{"formula": "BaMgO2", "sg": "Pnma", "xc": "DFT-HSE06", "theoretical E_g [eV]": 4.78}
{"formula": "ordered Cd0.5Hg0.25Zn0.25Te", "sg": "Cm, #8", "xc": "DFT-PBEsol", "theoretical E_g [eV]": 0.30}
{"formula": "ordered Mg0.5Zn0.5Te", "sg": "P-4m2, #115", "case": "+1% equibiaxial strain in (100)", "xc": "DFT (LDA)", "E(ε) − E(0) [meV per atom]": 1.387, "half-trace of the in-plane stress tensor (compression negative) [GPa]": 0.834}
{"formula": "PtAgCu2", "sg": "Cmmm, #65", "xc": "optB86b-vdW", "remark": "doubtful: it includes the strain energy of another functional's geometry", "formation enthalpy [eV/atom]": -0.07}
{"formula": "Ti2Cr3Mo", "sg": "R-3m, #166", "xc": "DFT-PBEsol", "bulk modulus [GPa]": 211}
{"formula": "ordered Ti0.5Hf0.5S0.5Se1.5", "sg": "P3m1, #156", "xc": "r²SCAN+rVV10", "a-axis length [Å]": 3.624, "unit-cell edge length c [Å]": 12.13, "ρ_calc [g/cm3]": 5.960, "nearest-neighbor distance averaged over all atoms [Å]": 2.569, "shortest Se nearest-neighbour distance [Å]": 2.568, "d_max from Se to its first coordination shell [Å]": 2.654}
{"formula": "Ta2AlW6Ti3", "sg": "Imm2, #44", "xc": "DFT (LDA)", "N(E) within ~0.4 eV of E_F [states/eV per atom]": 0.938}
{"formula": "Ra2YSbO6", "sg": "Fm-3m", "xc": "DFT (LDA)", "remark": "doubtful", "orientationally averaged effective hole mass (harmonic average) [m0]": 1.452}
{"formula": "ordered Hf0.5Zr0.5Li", "sg": "P4mm, #99", "case": "lattice parameters set to HfZrAg2 values", "xc": "WC", "N(E) within ~0.2 eV of E_F [states/eV per atom]": 0.758, "mean carrier speed at the Fermi energy [10⁵ m/s]": 3.556}
{"formula": "SrCaF4", "sg": "P4/mmm", "xc": "DFT-PBEsol", "V/N [Å3/atom]": 14.6}
{"formula": "VF2Cl2", "sg": "P2/c, #13", "case": "at a pressure of 1.5 GPa", "xc": "r²SCAN+D3(BJ)", "highest spin magnetic moment among all atomic sites [μ_B]": 0.837}
{"formula": "ordered In0.4Al0.6N", "sg": "R3m, #160", "case": "at a pressure of 15 GPa", "xc": "DFT-r2SCAN", "static dielectric constant κ": 8.9}
{"formula": "nitrogen", "sg": "C2/c, #15", "xc": "r²SCAN+D3(BJ)", "theoretical E_g [eV]": 7.76, "experimental value": "N2 (Pa-3): optical gap = 8.5 eV (film, 6 K, VUV absorption)"}
{"formula": "SnHg2ZnTe4", "sg": "P3m1, #156", "xc": "DFT-PBEsol", "remark": "without LO-TO splitting", "ω_max(Γ) [cm⁻¹]": 163}
{"formula": "AuPbAsO4", "sg": "P-1, #2", "xc": "DFT-PBEsol", "Voigt–Reuss–Hill shear modulus [GPa]": 16.37, "modulus of elasticity (Hill average) [GPa]": 42.67, "Hill-averaged Poisson ratio": 0.303, "longitudinal sound velocity v_l (polycrystalline) [km/s]": 2.682, "transverse sound velocity v_t of the polycrystalline aggregate [km/s]": 1.425}
{"formula": "ordered In0.5Al1.5NP", "sg": "P3m1, #156", "xc": "DFT-PBEsol", "V/N [Å3/atom]": 16.4}
{"formula": "ScGaN2", "sg": "R-3m", "xc": "PET-OMat-S+D3(BJ) (machine-learned potential)", "V/N [Å3/atom]": 10.4}
{"formula": "MoWAl", "sg": "Cmcm", "xc": "DFT-PBEsol", "bulk modulus [GPa]": 221}
{"formula": "VIr2Rh", "sg": "P4/mmm", "xc": "DFT-r2SCAN", "formation enthalpy [eV/atom]": -0.50}
{"formula": "ReSSe", "sg": "C2/m", "xc": "optPBE-vdW", "bulk modulus [GPa]": 39}
{"formula": "MgIn2GeN4", "sg": "I-4", "xc": "DFT-PBEsol", "lowest Γ-point phonon frequency excluding acoustic modes (imaginary reported as negative) [cm⁻¹]": 135.9}
{"formula": "In2Sn2IBr5", "sg": "Cm", "xc": "r²SCAN+SOC", "alloy formation enthalpy from the C2/m parent compounds InSnI3 and InSnBr3 [meV per atom]": 2.633}
{"formula": "BaPdO3", "sg": "C2/m", "xc": "DFT-r2SCAN", "ρ_calc [g/cm3]": 6.487, "nearest-neighbor distance averaged over all atoms [Å]": 2.158, "a-axis length [Å]": 10.01, "lattice constant b [Å]": 5.701, "unit-cell edge length c [Å]": 5.317, "angle β between the conventional lattice vectors a and c [deg]": 100.2}
{"formula": "AgAl5", "sg": "Pmmm, #47", "xc": "MACE-MPA-0 (machine-learned potential)", "V/N [Å3/atom]": 16.6}
{"formula": "TiSnO4", "sg": "Cmmm, #65", "xc": "PBE0", "V/N [Å3/atom]": 11.2}
{"formula": "Ba2CaTe3", "sg": "P-3m1, #164", "xc": "N12", "theoretical min. direct gap [eV]": 1.991}
{"formula": "Cd2MnI5Cl", "sg": "Cm, #8", "case": "[100] axis strained uniaxially by -1.5%", "xc": "r²SCAN+rVV10", "remark": "without LO-TO splitting", "ω_max(Γ) [cm⁻¹]": 204}
{"formula": "chalcopyrite beryllium silicon nitride", "sg": "I-42d, #122", "case": "+2% biaxial strain parallel to (110), zero out-of-plane strain", "xc": "DFT-r2SCAN", "theoretical E_g [eV]": 4.22}
{"formula": "HfNbC2", "sg": "P-6m2, #187", "xc": "MACE-MPA-0 (machine-learned potential)", "elastic constant C44 [GPa]": 110.4, "Hill-averaged Poisson ratio": 0.354, "longitudinal sound velocity v_l (polycrystalline) [km/s]": 6.258, "transverse sound velocity v_t of the polycrystalline aggregate [km/s]": 2.976, "elastic-constant Debye temperature T_D [K]": 417.1}
{"formula": "trigonal silver dicyanamide (AgC2N3)", "case": "[1-100] axis strained uniaxially by +3%", "xc": "DFT-r2SCAN", "theoretical E_g [eV]": 3.71}
{"formula": "Ti6N", "sg": "P-31m", "xc": "DFT-PBEsol", "remark": "doubtful", "intrinsic resistivity at 300 K [micro-ohm cm]": 116.6}
{"formula": "Nb3MoRu2", "sg": "Cmmm", "case": "-1.5% biaxial strain in the (001) plane", "xc": "DFT-PBEsol", "V/N [Å3/atom]": 15.5}